VHfZrNbO8 (space group I-4), pressurized to 3 GPa by GGA-PBEsol => mean atomic volume 10.5 Å^3/atom
L12 PdCu3 (space group Pm-3m), -1.5% biaxial strain in the (001) plane by MEAM (force field) => mean atomic volume 11.9 Å^3/atom; vs measured: unstrained PdCu3 (Pm-3m): volume = 12.56 Å³/atom (diffraction)
Zr3CN (space group R3c), (0001) in-plane biaxial strain of +1.2% by LDA => mean atomic volume 14.6 Å^3/atom
ZrTaNb2N4 (space group Pmm2), (001) in-plane biaxial strain of -1% by GGA-PBEsol => mean atomic volume 10.6 Å^3/atom
CdZnTe2 (space group P3m1) by GGA-PBE => mean atomic volume 32.5 Å^3/atom
AlB3N4 (space group P-4m2) by SCAN => mean atomic volume 6.9 Å^3/atom
InAlGa2O6 (space group R3) by PET-MAD-S 1.6+D3(BJ) (machine-learned potential) => mean atomic volume 10.0 Å^3/atom
HfTiC2 (space group Pmmn) by SevenNet-l3i5 (machine-learned potential) => mean atomic volume 11.4 Å^3/atom
TaNbRu5Pt (space group Pmm2), (001) in-plane biaxial strain of -2% by MACE-MPA-0 (machine-learned potential) => mean atomic volume 14.9 Å^3/atom
Ag3Zn (space group Pm-3m) by TPSS => mean atomic volume 16.3 Å^3/atom
zinc-blende cadmium(II) telluride, (001) in-plane biaxial strain of -1.2% by SCAN => mean atomic volume 34.2 Å^3/atom; vs measured: unstrained CdTe (F-43m): volume = 34.01 Å³/atom (diffraction)
GaAl7P8 (space group Pm), under uniaxial strain of +1% in the [010] direction by PET-MAD-S 1.6 (machine-learned potential) => mean atomic volume 20.7 Å^3/atom